- half-Heusler HfCoBi: PBEsol cell volume per atom 19.1 Å^3/atom
- tetragonal SrMoO₄, +2% uniaxial deformation along [001]: PBE cell volume per atom 15.4 Å^3/atom [measured: unstrained SrMoO4 (I41/a): volume 14.64 Å³/atom (298 K, diffraction)]
- C5 Ti8 in R3̄m, No. 166, -0.75% uniaxial deformation along [0001]: GFN1-xTB (tight binding) cell volume per atom 11.8 Å^3/atom
- Au2 Pd1 Sn3 in P3̄m1, No. 164: PBEsol cell volume per atom 21.4 Å^3/atom
- C8 Ge1 Si7 in R3m, No. 160: GFN1-xTB (tight binding) cell volume per atom 11.4 Å^3/atom
- Au3 Cs1 O2 in P3̄m1, No. 164: PET-MAD-S 1.6 (machine-learned potential) (remark: doubtful: it relaxed to a cell whose proportions differ from the given one's by over 8%) cell volume per atom 25.1 Å^3/atom
- B5 Ga1 N4 P2 in Amm2, No. 38, at 4.5 GPa: PBE+D3(BJ) cell volume per atom 10.6 Å^3/atom
- Mo4 S1 Se7 in Pm, No. 6: GFN1-xTB (tight binding) (remark: doubtful: it relaxed to a cell whose proportions differ from the given one's by over 8%) cell volume per atom 20.0 Å^3/atom